{"formula": "magnesium phosphide (Mg3P2)", "sg": "P-3m1", "case": "biaxial ε∥ = -1%, (0001) plane", "xc": "PBE0@PBE", "calculated Eg [eV]": 2.51, "observed": "unstrained Mg3P2 (Ia-3): band gap 1.6 eV (approximate value)"}
{"formula": "intermetallic RuFe2Pd", "sg": "P4/mmm", "xc": "MACE-MPA-0 (machine-learned potential)", "remark": "not the ground state", "lowest zone-centre optic mode frequency (negative when imaginary) [cm^-1]": 112.1}
{"formula": "BiSbS3", "case": "sheet", "xc": "DFT (PBEsol)", "remark": "doubtful", "mh* (harmonic average over directions) [m₀]": 1.452}
{"formula": "beta′-AuZn", "xc": "DFT (PBE)", "V/N [Å³/atom]": 16.2, "observed": "volume 15.58 Å³/atom (diffraction)"}
{"formula": "tin zinc sulfide (SnZnS2)", "sg": "P-6m2", "xc": "rev-vdW-DF2", "crystal density [g/cm³]": 3.769, "nearest-neighbor distance averaged over all atoms [Å]": 2.439, "lattice constant a [Å]": 3.835, "c lattice constant [Å]": 17.17, "⟨d⟩ from the Zn site to its 3 NNs [Å]": 2.240}
{"formula": "hafnium tantalum niobium nitride (Hf2TaNbN4)", "sg": "P3m1", "case": "20% unlike-species pairs, P3m1 ordering", "xc": "DFT (PBEsol)", "average DOS within approximately ±0.4 eV of the Fermi level [states/eV per atom]": 0.271}
{"formula": "In3Sn", "sg": "Cmmm", "case": "-0.75% biaxial strain in the (010) plane", "xc": "r2SCAN meta-GGA", "average DOS within approximately ±0.2 eV of the Fermi level [states/eV per atom]": 0.411, "average vF [10⁵ m/s]": 10.83, "average in-plane stress (σxx + σyy)/2 (tensile > 0) [GPa]": -0.633}
{"formula": "In2PI", "sg": "R3m", "xc": "PET-OMAD-S+D3(BJ) (machine-learned potential)", "Voigt–Reuss–Hill shear modulus [GPa]": 11.21, "Young's modulus (Voigt–Reuss–Hill average) [GPa]": 29.26, "elastic stiffness c11 [GPa]": 52.33, "elastic stiffness c12 [GPa]": 19.49, "elastic stiffness c13 [GPa]": 8.95, "elastic stiffness c33 [GPa]": 47.44}
{"formula": "lithium manganese cobalt phosphide (Li2MnCoP2)", "sg": "P-4m2", "case": "(001)-plane biaxial strain: +1%, cell clamped out of plane", "xc": "DFT (PBE)", "lowest zone-centre optic mode frequency (negative when imaginary) [cm^-1]": 224.8}
{"formula": "CdI2-type MgI2", "case": "biaxial ε∥ = -1%, (0001) plane", "xc": "HSE06 hybrid DFT", "calculated Eg [eV]": 4.46}
{"formula": "lithium barium titanium hydride (LiBaTiH6)", "sg": "F-43m", "xc": "r2SCAN meta-GGA", "net magnetization [Bohr magnetons per atom]": 0.11}
{"formula": "scandium indium nitride (ScIn3N4)", "sg": "Pm-3m", "xc": "DFT (PBEsol)", "calculated Eg [eV]": 0.23}
{"formula": "InGaPAs", "sg": "P3m1", "case": "-2.4% biaxial strain in the (0001) plane", "xc": "r2SCAN meta-GGA", "strain energy per atom [meV per atom]": 14.02, "average in-plane stress (σxx + σyy)/2 (tensile > 0) [GPa]": -3.926}
{"formula": "InAl2Sb3", "sg": "P3m1", "xc": "DFT (PBE)", "remark": "doubtful", "average DOS within approximately ±0.2 eV of the Fermi level [states/eV per atom]": 0.511}
{"formula": "InGaO3 II", "case": "(0001)-plane biaxial strain: +2%, cell clamped out of plane", "xc": "DFT (PBE)", "average electron effective mass [m₀]": 0.18}
{"formula": "intermetallic Hf5MnSn3", "sg": "P6_3/mcm", "xc": "DFT (PBE)", "largest atomic spin magnetic moment [Bohr magnetons]": 0.150}
{"formula": "Ge6SiO8", "sg": "P6_3mc", "xc": "DFT (PBE)", "lowest zone-centre optic mode frequency (negative when imaginary) [cm^-1]": -95.66}
{"formula": "indium sulfide (InS)", "sg": "P6_3/mmc", "xc": "DFT-LDA", "calculated direct band gap [eV]": 0.622, "observed": "InS (orthorhombic, Pnnm): smallest direct gap 2.58 eV (single crystal, 10 K, optical absorption)"}
{"formula": "Sn2PNCl2", "case": "sheet", "xc": "r2SCAN meta-GGA", "average electron effective mass [m₀]": 0.19}
{"formula": "lithium iron cobalt sulfide (Li4Fe3CoS8)", "sg": "R-3m", "xc": "DFT (PBEsol)", "remark": "doubtful", "average DOS within approximately ±0.4 eV of the Fermi level [states/eV per atom]": 0.562}
{"formula": "Mg2PbSi", "sg": "P63/mmc", "xc": "DFT (PBEsol)", "average DOS within approximately ±0.2 eV of the Fermi level [states/eV per atom]": 0.519}
{"formula": "In2SeS", "sg": "P-6m2", "xc": "r²SCAN+D3(BJ)", "V/N [Å³/atom]": 28.0}
{"formula": "intermetallic Cu3Au5", "sg": "I4/mmm", "xc": "EAM (force field)", "lowest zone-centre optic mode frequency (negative when imaginary) [cm^-1]": 30.74}
{"formula": "indium gallium antimonide (InGa2Sb3)", "sg": "P3m1", "xc": "DFT (PBE)", "V/N [Å³/atom]": 32.2}
{"formula": "zirconium titanium nitride (Zr2Ti3N5)", "sg": "C2/m", "xc": "r2SCAN meta-GGA", "E_form [eV/atom]": -1.93}
{"formula": "MgZnTe2", "sg": "Pmn21", "xc": "HSEsol", "calculated direct band gap [eV]": 2.338}
{"formula": "InBSb2", "sg": "P3m1", "case": "at 3 GPa", "xc": "DFT (PBEsol)", "average DOS within approximately ±0.2 eV of the Fermi level [states/eV per atom]": 0.276, "average vF [10⁵ m/s]": 5.465}
{"formula": "copper bismuth hydride (CuBiH4)", "sg": "Cmmm", "case": "under 4 GPa pressure", "xc": "DFT-LDA", "V/N [Å³/atom]": 10.1}
{"formula": "molybdenum chloride (MoCl3)", "case": "sheet, +2.4% in-plane biaxial strain", "xc": "HSE06@PBE", "remark": "doubtful", "VBM depth below vacuum [eV]": 5.43}
{"formula": "ZrSiC2", "sg": "P4/mmm", "xc": "SevenNet-l3i5 (machine-learned potential)", "remark": "doubtful: it relaxed to a cell whose proportions differ from the given one's by over 8%", "incompressibility [GPa]": 207}
{"formula": "magnesium zinc sulfide (Mg7ZnS8)", "sg": "Cmmm", "xc": "DFT (PBEsol)", "remark": "without LO-TO splitting", "highest Γ-point phonon frequency [cm^-1]": 356}
{"formula": "intermetallic Fe2Co3Ni3", "sg": "P-4m2", "case": "biaxial ε∥ = +0.75%, (001) plane", "xc": "DFT (PBEsol)", "net magnetization [Bohr magnetons per atom]": 1.49}